Calculated properties

We ran GGA-PBEsol on Na$_{3}$Li$_{4}$Zn$_{3}$Cl$_{13}$ (P6$_{3}$) (remark: without LO-TO splitting) and found that its highest-frequency Γ mode without LO–TO splitting is 424 cm^-1.
When perovskite KMgF$_{3}$ (Pm$\bar{3}$m) is calculated with HSE (remark: without LO-TO splitting), the highest-frequency Γ mode without LO–TO splitting is 443 cm^-1. Experimentally, it has a highest zone-centre phonon of 456.7 cm⁻¹ (single crystal, infrared reflectivity at room temperature).
We ran r2SCAN+rVV10 on Mg2Ru(CN)6 (P-31m) (remark: without LO-TO splitting) and found that its highest-frequency Γ mode without LO–TO splitting is 2188 cm^-1.
We ran HSE on K$_{2}$O$_{2}$ (Cmce) (remark: without LO-TO splitting) and found that its highest-frequency Γ mode without LO–TO splitting is 894 cm^-1. In the lab, it shows a highest zone-centre phonon of 762 cm⁻¹ (powder, Raman).
We ran r2SCAN+rVV10 on Ba2IrNbO6 (Fm-3m) (remark: without LO-TO splitting) and found that its highest-frequency Γ mode without LO–TO splitting is 784 cm^-1.
When WO3 (R3) is calculated with r²SCAN (remark: without LO-TO splitting), the highest-frequency Γ mode without LO–TO splitting is 1003 cm^-1.
We ran r²SCAN on K$_{3}$Ba$_{3}$AsP$_{2}$ (P$\bar{6}$2m) (remark: without LO-TO splitting) and found that its highest-frequency Γ mode without LO–TO splitting is 203 cm^-1.
We ran r2SCAN+rVV10 on Lu2GeTe4 (Fd-3m) (remark: without LO-TO splitting) and found that its highest-frequency Γ mode without LO–TO splitting is 161 cm^-1.
We ran r2SCAN+rVV10 on β-KBiP2Se6 (remark: without LO-TO splitting) and found that its highest-frequency Γ mode without LO–TO splitting is 513 cm^-1.
When NaAlSi$_{3}$O$_{8}$ (C2) is calculated with r²SCAN (remark: without LO-TO splitting), the highest-frequency Γ mode without LO–TO splitting is 1114 cm^-1.
We ran HSE on fergusonite LuNbO$_{4}$ (remark: without LO-TO splitting) and found that its highest-frequency Γ mode without LO–TO splitting is 832 cm^-1.
We ran r²SCAN on NaBiW2O8 (I-4) (remark: without LO-TO splitting) and found that its highest-frequency Γ mode without LO–TO splitting is 917 cm^-1. Experimentally, NaBiW2O8 (alloy, I41/a) has a highest zone-centre phonon of 910 cm⁻¹ (Raman).